Calculated properties

With hybrid DFT (HSE06), we obtain for ErAlO3 in P63/mmc (remark: 4f levels left out) a computed energy gap of 5.57 eV.
Calculations on RaPdHgIn2 in I4mm with r²SCAN+rVV10 yield a formation enthalpy of -0.52 eV atom⁻¹.
With r²SCAN+rVV10, from the optical spectrum, we obtain for CsSn5 in P6/mmm an intraband plasma energy ħω_p of 6.24 eV.
Calculations on β-Tl2TeO3 with G0W0 from r²SCAN (with r²SCAN's spin-orbit coupling added) yield a computed lowest direct energy gap at the G0W0 level including spin–orbit interaction of 3.48 eV and a computed minimum direct gap minus fundamental gap from G0W0 with spin-orbit coupling of 0.03 eV.
With DFT-PBEsol, we obtain for Sc2WO6 in P212121 an ε(0) of 28.0.
With DFT-PBEsol, we obtain for Dy2ZrS4 in Cmmm (remark: 4f moments left out) a net spin moment of 0.00 μB per atom.
Calculations on TlPbTe2Cl2 in P4mm with optB86b-vdW yield a formation enthalpy of -0.75 eV atom⁻¹.
Calculations on NaReN3 in P1 with DFT-PBEsol yield a volume of 13.7 A^3/atom.
Calculations on NbO2(ClO2) in C2 with hybrid DFT (HSE06) yield a computed direct gap Eg^dir of 3.62 eV.
Calculations on La2BC2 in I4/mmm with DFT-PBE yield a computed energy gap of 0.00 eV.
Calculations on A-type Y2O3 (temperature: 600) with Boltzmann equation in r²SCAN yield a Tr(κL)/3 (r2SCAN, T = 600 K) of 3 W/(m K).
With r²SCAN+rVV10, we obtain for Sc2Cu in I4/mmm a largest atomic magnetic moment of 0.25 μB, a volume magnetization μ0M of 0.00 T, an absolute value of the spin polarization at EF of 0.0 % and a magnetic energy difference ΔE = E_other − EFM (lowest-energy other order) of -9 meV per magnetic atom.
With hybrid DFT (HSE06), we obtain for Ca5P8 in C2/m a computed energy gap of 1.88 eV.
Calculations on RuOsBeO in P3m1 with DFT (r2SCAN) yield a ρ of 12.59 g/cc, an E_hull (compound itself excluded from the hull) of 96 meV/atom, a cohesive energy (E_coh) of 6.66 eV atom⁻¹ and a density of states at the Fermi level of 0.39 per eV per atom.
With DFT (r2SCAN), we obtain for BiPaO4 in Pmmn an electronic contribution to the dielectric constant of 6.25, a lowest Γ-point optical vibrational wavenumber of 52 cm-1 and a max. Gamma-point phonon frequency (incl. LO/TO splitting) of 627 cm-1.
Experiment gives K2S2O5 (P21/m) a volume of 17.50 Å³/atom (diffraction). Calculations on K2S2O5 in P21/m with r²SCAN+rVV10 yield a volume of 16.9 A^3/atom.
With phonons alone in PBEsol, at 300 K, we obtain for Li2IrPd in R-3m an electron MFP at 300 K of 15.2 nm.
Calculations on K2LaBrF4 in P4/mmm with PBEsol, fully quasi-harmonic yield a fully quasi-harmonic average linear thermal expansivity at 300 K using the PBEsol functional of 33.8 ppm/°C.
With r²SCAN+rVV10, we obtain for Ca2LaP2 in P-3m1 a ρ of 2.92 g/cc, an E_hull (compound itself excluded from the hull) of 90 meV/atom, a cohesive energy (E_coh) of 4.47 eV atom⁻¹ and a density of states at the Fermi level of 0.27 per eV per atom.
With DFT (r2SCAN), we obtain for wolframite InNbO4 a ρ of 6.22 g/cc, an E_hull (compound itself excluded from the hull) of -54 meV/atom and a cohesive energy (E_coh) of 5.88 eV atom⁻¹.
Calculations on Ba2Nb2O7 in Cmc21 with DFT (r2SCAN) yield a volume of 15.0 A^3/atom.
Calculations on Ge2P2S6 in C2/m with r²SCAN+rVV10 yield a ρ of 2.97 g/cc, an E_hull (compound itself excluded from the hull) of 62 meV/atom and a cohesive energy (E_coh) of 3.62 eV atom⁻¹.
With hybrid DFT (HSE06), we obtain for NaLiBa2Sb2 in Pmma a computed energy gap of 0.94 eV.
Calculations on SrCaSn2S4 in P4mm with DFT (r2SCAN) yield a computed energy gap of 0.63 eV.